Calculated properties

crystal  space group  system  experiment  method  result
In7AlN8  Pm  +1% biaxial strain in the (001) plane  -  PBE  volume 16 Å^3/atom
AlB$_2$N$_3$  P6$_3$mc, hexagonal  +1% equibiaxial strain in (0001)  -  LDA  a 2.752 Å; lattice parameter c 13.51 Å; crystal density 3.397 g/cm³; mean nearest-neighbour distance 1.591 Å; shortest B–X distance (X in the first shell) 1.511 Å; longest B–X distance (X = first-shell neighbor) 1.675 Å
CoPdNi2  C2/m  +2% uniaxial strain along [100], other dimensions held  -  PBE  electronic DOS in a window of about ±0.2 eV centered on the Fermi energy 1.283 states/eV per atom; average v$_F$ 2.517 10⁵ m/s; spin polarization near E$_F$ -76.26 %; largest local magnetic moment (spin contribution) 1.854 Bohr magnetons; E$_{strain}$ 4.491 meV per atom; σ$_{uniaxial}$ (tensile > 0) 6.102 GPa
Zr-Cu-Hg compound ZrCu$_2$Hg  Fm-3m, cubic  -  -  PBE  C44 73.78 GPa; isotropic Poisson ratio (VRH) 0.325; longitudinal acoustic velocity (polycrystalline average) 4.207 km s⁻¹; polycrystalline transverse sound velocity 2.140 km s⁻¹; θ$_D$ from elastic constants 280.6 K
CdAs$_2$O$_6$ (cadmium metaarsenate)  P-31m, trigonal  -  -  PBEsol  softest optical mode frequency at q = 0 (negative if unstable) 133.4 1/cm; average ε$_∞$ 4.181; orientationally averaged refractive index in the long-wavelength limit 2.045; double refraction (n$_e$ − n$_o$) -0.162
hcp Cd  P63/mmc  -  volume 21.59 Å³/atom (diffraction)  r2SCAN  volume 22 Å^3/atom
2H delafossite AlCuO$_2$  -  -  -  PBEsol  calculated lowest direct band-gap energy E$_{dir}$ 2.555 eV
tin silicide Sn$_3$Si$_5$  Cmm2, orthorhombic  uniaxial strain ∥ [100]: -1%  -  HSE06  calculated E$_g$ 0.3 eV